We ran PBEsol+DMFT on CrIrGa2 (Fm-3m) and found that its calculated band gap is 0.00 eV. We ran r2SCAN on a (11$\bar{2}$0)-oriented surface of Fe$_{2}$Si (P$\bar{3}$m1, no. 164) (slab thickness = 3.9 Å) and found that its calculated band gap is 0.00 eV. We ran optB88-vdW on a (110)-oriented surface of Ir$_{5}$Cr (P4/mmm, no. 123) (slab thickness = 5.7 Å) and found that its calculated band gap is 0.00 eV. When Ge$_{2}$BiSb$_{3}$Te$_{8}$ (Pm, no. 6) is calculated with mTASK, the calculated band gap is 0.61 eV. When Zn$_{12}$RuFe$_{3}$ (Amm2, no. 38) is calculated with r2SCAN (remark: not the ground state), the calculated band gap is 0.00 eV. When a (100)-oriented surface of PtCo$_{2}$W (I$\bar{4}$m2, no. 119) (slab thickness = 3.7 Å) is calculated with r2SCAN+rVV10, the calculated band gap is 0.00 eV. When Ni4Pd3Al (Fmmm) is calculated with HSE06, the calculated band gap is 0.00 eV. We ran rMGGAC on Ag$_{3}$PSe$_{4}$ (I$\bar{4}$2m, no. 121) and found that its calculated band gap is 1.23 eV. We ran MS1 on a (100)-oriented surface of PbMgSe$_{2}$ (C2/m, no. 12) (slab thickness = 16.2 Å) and found that its calculated band gap is 1.15 eV. When a (110)-oriented surface of Bi$_{4}$Sc$_{5}$Te (I4/m, no. 87) (slab thickness = 13.2 Å) is calculated with HSE06, the calculated band gap is 0.00 eV. When ordered BaGa$_{3}$Si$_{0.5}$Ge$_{0.5}$ (Amm2, no. 38) is calculated with r2SCAN, the calculated band gap is 0.00 eV. We ran HSE06@PBE on AlGaYN$_{3}$ (Imm2, no. 44) and found that its calculated band gap is 2.73 eV. When a (100)-oriented surface of FeTi$_{4}$ (I4/m, no. 87) (slab thickness = 3.5 Å) is calculated with PBEsol, the calculated band gap is 0.00 eV. When a nanosheet of VP$_{2}$S$_{6}$ (R3, no. 146) (2 monolayers) is calculated with rVV10, the calculated band gap is 0.00 eV. We ran MS-B86bl on a (10$\bar{1}$0)-oriented surface of Al$_{2}$MgB$_{6}$ (P6/mmm, no. 191) (slab thickness = 4.5 Å) and found that its calculated band gap is 0.00 eV. When a (110)-oriented surface of CoNaF$_{3}$ (Cmcm, no. 63) (slab thickness = 11.4 Å) is calculated with r2SCAN+rVV10, the calculated band gap is 1.52 eV. We ran BEEF-vdW on a (100)-oriented surface of ordered Mg$_{0.5}$Zn$_{0.5}$O (Pna2$_{1}$, no. 33) (slab thickness = 5.7 Å) and found that its calculated band gap is 2.27 eV. In the lab, Mg0.5Zn0.5O (alloy, P63mc) shows a band gap of 4.5 eV (film). When a (010) film of Fe2C (about 10 Å thick, with Ni for the outermost Fe) is calculated with r2SCAN, the calculated band gap is 0.00 eV. When gamma-Si$_{3}$N$_{4}$ is calculated with QSGW, the calculated band gap is 5.47 eV. In experiments on Si3N4 (Fd-3m), the band gap is 4.8 eV (cubic spinel, powder, soft X-ray absorption and emission spectroscopy). When ordered GaP$_{0.8}$Sb$_{0.2}$ (Cm, no. 8) is calculated with mBEEF, the calculated band gap is 1.19 eV. We ran HISS on a (110)-oriented surface of MnP-type PdGe (Pnma, no. 62) (slab thickness = 9.1 Å) and found that its calculated band gap is 0.00 eV. When the (010) surface of TiMo3 (Immm) (4.4 Å film) is calculated with PBEsol, the calculated band gap is 0.00 eV. When MoTa$_{2}$Ge$_{2}$Si$_{4}$ (C2, no. 5) is calculated with HISS+SOC, the calculated band gap is 0.00 eV. When Nb$_{2}$Zr$_{3}$N$_{5}$ (C2/m, no. 12) is calculated with r2SCAN+SOC, the calculated band gap is 0.00 eV.